Simulation summary

According to r2SCAN meta-GGA, titanium dioxide (P6_222) has a volume of 20 Å³ per atom. As measured, TiO2 (P42/mnm) has a volume of 10.41 Å³/atom (diffraction).
According to HSE06@PBE, BiSbSe2Te (R3m) (uniaxially strained by -2% along [1-100]) (remark: doubtful: the gap is so narrow that the bands may be crossed or inverted) has a calculated smallest direct gap of 0.076 eV. In experiments on unstrained BiSbSe2Te (alloy, R-3m), the band gap is 0.26 eV (5 K, onset of infrared transmittance).
At the PET-OMat-S (machine-learned potential) level, PbSb2O6 (P-31m) (+2.4% biaxial strain in the (10-10) plane, other dimensions held) shows an energy relative to the unstrained cell of 10.77 meV/atom and a mean in-plane stress, positive in tension of 4.460 GPa.
According to r2SCAN meta-GGA, Sc2GaAlO6 (P-6m2) (-0.75% uniaxial strain along [1-100]) has a lattice constant a of 3.238 Å, a lattice constant c of 11.66 Å, a density of 4.409 g/cm³, a mean distance to the nearest neighbour of 1.935 Å, a shortest distance from O to its first shell of neighbours of 1.856 Å and a longest distance from O to its first shell of neighbours of 2.132 Å.
According to PET-MAD-S 1.6 (machine-learned potential), GaInScN3 (P3m1) has a shear modulus (Hill average) of 58.37 GPa, a Young's modulus (Hill average) of 154.7 GPa, an elastic constant C11 of 247.7 GPa, an elastic constant C12 of 102.4 GPa, an elastic constant C13 of 83.93 GPa and an elastic constant C33 of 287.8 GPa.
According to DFT (PBEsol), bismuth niobate (Cmmm) has a volume of 14 Å³ per atom. In experiments on BiNbO4 (P-1), the volume is 13.55 Å³/atom (diffraction).
At the r2SCAN meta-GGA level, SnSiO3 (Pm-3m) shows a volume of 10 Å³ per atom.
According to r2SCAN meta-GGA, AlB3P4 (Amm2) has a hole mass (harmonic mean over directions) of 0.488 m_e.
According to DFT (PBEsol), Sn5Si9 (R3m) (on the lattice of Ge5Si9) has a mean distance to the nearest neighbour of 2.341 Å and a mean distance from the Sn site to its 4 nearest neighbours of 2.429 Å.
According to r2SCAN meta-GGA, NbZrVN3 (Fmm2) has a density of states within about 0.4 eV of the Fermi level of 0.299 states/eV per atom and a largest spin moment on one atom of 1.512 μB.
At the DFT (PBEsol) level, PtCoRuSi6 (P3m1) shows a volume of 14 Å³ per atom.
According to GFN1-xTB (tight binding), face-centered cubic palladium has a shear modulus (Hill average) of 12.65 GPa, a Young's modulus (Hill average) of 36.92 GPa, an elastic constant C11 of 154.9 GPa, an elastic constant C12 of 147.1 GPa and an elastic constant C44 of 26.30 GPa. Experimentally, it has a shear modulus of 43.44 GPa (fcc (A1)), a Young's modulus of 124 GPa (in tension), a C11 of 226.51 GPa (single crystal, 220 K), a C12 of 176 GPa (cubic, single crystal, 298 K, adiabatic) and a C44 of 71.7 GPa (fcc, 298 K).